Formula, Space group, System, experimental value, Theory, Remark, Result
InGa2AlO6 (indium gallium aluminum oxide), "Cm, no. 8", -1.6% (001) biaxial strain, -, PBE+D4, doubtful, hole effective mass m_h* harmonically averaged over directions 4.936 m_0
MgZnPI, P3m1, +1.6% biaxial strain in the (0001) plane, -, GGA-PBE, -, strain energy E_s 4.054 meV atom⁻¹; mean in-plane stress (negative in compression) 1.318 GPa
Ta-Pd compound TaPd3, "Pm-3m, no. 221", -, -, rev-vdW-DF2, without LO-TO splitting, highest Γ-point phonon frequency 207 cm^-1
TiCl4, P2/c, -, -, r2SCAN+rVV10, doubtful, conduction-band effective mass 4.03 m_0
AlGe2TaO6, Fm-3m, at 2 GPa, -, GGA-PBEsol, -, atomic volume 11.1 Å³/atom
NiCoPI, "P3m1, no. 156", -, -, GGA-PBE, -, atomic volume 21.0 Å³/atom
MgAl, R-3m, -, -, WC, -, density of states within about 0.2 eV of the Fermi energy 0.397 states/eV per atom; average Fermi velocity 11.99 10⁵ m/s
InB5As6, Amm2, at 1.5 GPa, -, GFN1-xTB (tight binding), doubtful: it relaxed to a cell whose proportions differ from the given one's by over 8%, density of states within about 0.4 eV of the Fermi energy 0.134 states/eV per atom
CaBaZr2O6, Amm2, -, -, GGA-PBE, -, atomic volume 14.7 Å³/atom
murashkoite (FeP), -, -1% (001) biaxial strain, unstrained FeP (Pnma): volume = 11.80 Å³/atom (diffraction), GGA-PBEsol, not the ground state, atomic volume 10.8 Å³/atom
HgZn5Se6 (mercury zinc selenide), "Pm, no. 6", -, -, rSCAN, -, conduction-band effective mass 0.10 m_0
La-In-Ga compound LaInGa, "P-6m2, no. 187", "+1.5% biaxial strain parallel to (10-10), zero out-of-plane strain", -, PBE+D3(BJ), -, density of states within about 0.2 eV of the Fermi energy 0.515 states/eV per atom; average Fermi velocity 5.449 10⁵ m/s
ZnIn2Te4, I-4, +0.5% biaxial strain in the (001) plane, "unstrained ZnIn2Te4 (defect chalcopyrite, I-4): a = 6.122, c = 12.24 Å (298 K), density = 5.83 g/cm³", DFT-LDA, -, lattice parameter a 6.070 angstrom; lattice parameter c 12.11 angstrom; mass density 5.995 g/cm^3; ⟨d_NN⟩ 2.673 angstrom; distance from zinc to the closest atom in its first coordination shell 2.626 angstrom; first-shell Zn bond distance (max.) 2.626 angstrom
moissanite-6H (SiC), -, -2.4% (11-20) biaxial strain, "unstrained SiC (6H, P63mc): hole mass = 1 m_e", GFN1-xTB (tight binding), -, hole effective mass m_h* harmonically averaged over directions 0.865 m_0
Ce2ZrO6 (cerium zirconium oxide), "I4/mmm, no. 139", -, -, CHGNet 0.3.0 (machine-learned potential), -, structural energy difference relative to the Immm form 6.06 meV atom⁻¹
Ce2RuAlO6 (cerium ruthenium aluminum oxide), "P4/mmm, no. 123", -, -, GGA-PBEsol, -, lattice parameter a 5.396 angstrom; lattice parameter c 3.818 angstrom; mass density 7.532 g/cm^3; ⟨d_NN⟩ 2.030 angstrom; distance from ruthenium to the closest atom in its first coordination shell 1.909 angstrom; first-shell Ru bond distance (max.) 1.980 angstrom